- skutterudite Ru4PrP12: revPBE C33 285 GPa, C44 101 GPa, C66 101 GPa
- bismuth zinc oxyborate (space group Pba2): DFT (PBEsol) theoretical energy band gap 2.4 eV; vs measured: Bi2ZnB2O7 (phase not stated): band gap = 3.03 eV
- delta-molybdenum mononitride (space group P63mc): DFT (r2SCAN) cohesive energy E_coh 5.71 eV atom⁻¹
- AuEuSb (space group P63/mmc): AM05 net magnetic moment μ 2.3 μB/atom; vs measured: saturation moment per atom = 2.273 μB (single crystal, in a saturating field, in the basal plane, Isothermal magnetization at 2 K)
- green phase CuHo2BaO5: revPBE+D3 formation enthalpy -2.7 eV atom⁻¹
- Ti2SnC MAX phase (space group P63/mmc): HSE06+D3 V/N 14 Å3/atom
- KZn4B3O9 (space group P2/c), r²SCAN-relaxed geometry: DD-RSH-CAM with spin-orbit coupling theoretical energy band gap 7.3 eV
- CaZn2 (space group Imma): PBE+D3 C33 75.8 GPa, C44 23.5 GPa, C66 18.3 GPa